DFT results

| formula | space group | system | theory | remark | result | lab value |
|---|---|---|---|---|---|---|
| YCoGe | P4/nmm, no. 129 | neutral yttrium monovacancy, pure-element reservoirs, 24-atom supercell | HSE06 | doubtful: it includes the strain energy of another functional's geometry | energy of formation 3.78 eV | - |
| Cd6S2Se3Te | P31m, no. 157 | - | LDA | - | reciprocal of the direction-averaged inverse hole effective mass 0.202 m_0 | - |
| orthorhombic Cu2CdGeSe4 | - | (010) slab, d_slab = 13.7 Å | SOGGA | - | conduction band minimum below the vacuum level 4.54 eV | - |
| Hg3S2Te | Cc, no. 9 | (010) slab, d_slab = 13.0 Å | PET-OMAD-S (machine-learned potential) | - | surface energy γ 0.15 J m-2 | - |
| Ge9S9AsSe8 | - | sheet, close pair | PBEsol | - | density of electronic states g(E) within roughly 0.4 eV on either side of the Fermi level 0.055 states/eV per atom | - |
| LaNiO3 | R-3c, no. 167 | iron-on-nickel substitution, substitution level 1/8 | HSEsol | - | total spin magnetic moment of the cell 12 μ_B; largest on-site spin moment 3.664 μ_B | - |
| Hf4AlP | I422, no. 97 | - | HSEsol | - | density of electronic states g(E) within roughly 0.4 eV on either side of the Fermi level 0.312 states/eV per atom | - |
| Pd2In | Pnma, no. 62 | (001) slab, d_slab = 8.2 Å | HSE06 | - | density of electronic states g(E) within roughly 0.2 eV on either side of the Fermi level 0.286 states/eV per atom | - |
| Mg3ScZr2 | C2/m, no. 12 | - | PBEsol | - | density of electronic states g(E) within roughly 0.4 eV on either side of the Fermi level 0.909 states/eV per atom | - |
| Sn4Ge2S3Te3 | Pm | neutral H interstitial, 24-atom cell, from the pure elements | HSE06 | doubtful: it includes the strain energy of another functional's geometry | energy of formation 1.37 eV | - |
| MgCd5ZnTe7 | R3m, no. 160 | neutral tellurium monovacancy (site 6 of 7), pure-element reservoirs, 42-atom supercell | LDA | doubtful: it includes the strain energy of another functional's geometry | energy of formation 3.16 eV | - |
| Y3PSb2 | Fmmm, no. 69 | - | r²SCAN-L | - | atomic volume 27.3 Å³ per atom | - |
| wolframite-type MgMoO4 | P2/c, no. 13 | (001) slab, d_slab = 7.3 Å | r²SCAN+rVV10 | - | theoretical bandgap 2.79 eV | MgMoO4 (C2/m): optical gap = 4.97 eV (the energy at which the edge's Urbach tails converge, from 100 to 500 K, by optical absorption, on a single crystal) |
| Cd4SnSe2Te3 | C2, no. 5 | - | PBEsol | - | atomic volume 25.8 Å³ per atom | - |
| BaCuBSe3 | C2/m, no. 12 | (100) slab, d_slab = 15.4 Å | HSE12s+SOC | doubtful: the cells may differ in a second way, such as a distortion that only some of them made, so their differences needn't come from the stated change | ionization potential (IP) 4.47 eV | - |
| YMoB4 | Pbam, no. 55 | indium-on-boron substitution (site 3 of 4), substitution level 1/32 | PBEsol0 | doubtful | theoretical maximum bandgap in the neighbourhood of the Fermi energy 0.561 eV; theoretical energy gap between occupied and unoccupied states 0.561 eV | undoped YMoB4 (Pbam): band gap = 0.28 eV (resistivity vs temperature) |